DFT results

According to DFT (LDA), Hg2SiTe4 in C2 has a computed band gap of 0.45 eV.

According to DFT-HSE06, Y₂Hf₂Ir₃ in R-3m has a computed band gap of 0.00 eV.

According to r2SCANh, K₂CdSnI₆ in R3 (-2% biaxial strain in the (0001) plane) has a computed band gap of 1.96 eV.

At the DFT (LDA) level, ordered Mg₀.₂₅Cd₀.₇₅O in Cmmm (Imma order) shows a computed band gap of 0.00 eV.

At the DFT-r2SCAN level, half-Heusler TiPtGe in F-43m (+0.75% uniaxial strain along [110]) shows a computed band gap of 1.06 eV.

At the OFR2 level, Zr₆N in P-31m (+1% uniaxial strain along [11-20]) shows a computed band gap of 0.00 eV.

At the AM05 level, LiNi₂ in Imma shows a computed band gap of 0.00 eV.

According to DSH, Cs2NbO3F in I4mm has a computed band gap of 4.37 eV.

At the PBE0-1/3 level, Cd₂As₂O₇ in P-1 shows a computed band gap of 5.17 eV.

According to MGGAC, C₁₈H₁₄O₂S₂ in P-1 has a computed band gap of 1.03 eV.

In the lab, Ga2Te5 (I4/m) shows a smallest direct gap of 1.36 eV (film, optical absorption corrected for scattering). At the GW (G₀W₀@r2SCAN) level, Ga2Te5 in Cmc21 shows a computed band gap of 1.39 eV.

According to DFT (LDA), Cd2HgZn2Te5 in I-4m2 has a computed band gap of 0.32 eV.

At the HSE12s level, NiAs-type NbS (at 2.5 GPa) shows a computed band gap of 0.00 eV.

According to RS-DDH, C₂₀H₁₉NO₄ in P-1 (-1.2% biaxial strain in the (010) plane) has a computed band gap of 3.85 eV.

At the vdW-DF level, C₅H₅BO₄ in P2₁/c (-2.4% biaxial strain in the (001) plane) shows a computed band gap of 2.38 eV.

At the DFT-HSE06 level, NaBeAs in P63/mmc (-2% biaxial strain in the (10-10) plane) shows a computed band gap of 1.84 eV.

At the DFT-r2SCAN level, Ba₂ZnO₂Cl₂ in C2/m (remark: doubtful: two programs disagree under PBEsol) shows a computed band gap of 4.46 eV.

According to DFT-r2SCAN, CdNb2O6 in C2/m has a computed band gap of 3.81 eV.

According to DD-RSH-CAM, Sc2S2Te in Immm (+3% biaxial strain in the (001) plane) has a computed band gap of 2.00 eV.

According to DFT-HSE06, CuInSi₂O₆ in R3 has a computed band gap of 2.21 eV.

At the DFT-HSE06 level, Ca₄SbSe₂Cl in I4/mmm shows a computed band gap of 2.05 eV.

At the GW (G₀W₀@r2SCAN) level, Bi₃SbSe₂Te₄ in Pm (+2% biaxial strain in the (010) plane) shows a computed band gap of 0.71 eV.

As measured, ZnS0.5Te0.5 (alloy) has a band gap of 2.36 eV. According to DFT (LDA), ordered ZnS₀.₅Te₀.₅ in I-42d has a computed band gap of 1.24 eV.

According to HSE12s, Rh5TlAl4 in P4/mmm has a computed band gap of 0.00 eV.

At the MGGAC level, C20H17N3O3 in P1 (at 2 GPa) shows a computed band gap of 3.48 eV.

According to DFT-r2SCAN, PuIr₃B₂ in P6/mmm (+2.4% biaxial strain in the (0001) plane) has a computed band gap of 0.00 eV.

According to DFT-HSE06, Nb2W2CN2 in Imm2 has a computed band gap of 0.00 eV.

According to DD-r2SCANH, Mg₂CuGaSe₄ in I-4 (at 6 GPa) has a computed band gap of 2.87 eV.

According to DFT-HSE06, MgHg₄Zn₂Te₇ in Imm2 has a computed band gap of 0.79 eV.

At the DFT-r2SCAN level, BeCu₂PbSe₄ in Ama2 (+4.5% shear strain between [010] and [001]) shows a computed band gap of 0.00 eV.

According to DFT-HSE06, ordered Zn₀.₈Hg₀.₂Se₀.₂Te₀.₈ in P1 (+1.6% biaxial strain in the (001) plane) has a computed band gap of 1.44 eV.

At the HSE12s level, Pb2CoTeO6 in R-3 (+3.6% uniaxial strain along [0001]) shows a computed band gap of 3.71 eV.